With DFT (PBE), we obtain for ordered Hf0.6Ti0.4N (#166) (uniaxially strained by +0.5% along [11-20]) a mean atomic volume of 11.0 Å³ per atom.

Calculations on FeB-type YNi (#62) (biaxially strained by +1.5% in the (100) plane) with SevenNet-0 (machine-learned potential) yield a mean atomic volume of 20.4 Å³ per atom. Measurements on unstrained YNi (Pnma) find a volume of 20.34 Å³/atom (diffraction).

Calculations on Fe3Ni5Zn2 (#123) (biaxially strained by +1.5% in the (001) plane) with DFT (PBE) yield a mean atomic volume of 11.8 Å³ per atom.

With DFT (PBEsol), we obtain for ordered CuCl0.5Br0.5 (#38) a mean atomic volume of 17.1 Å³ per atom.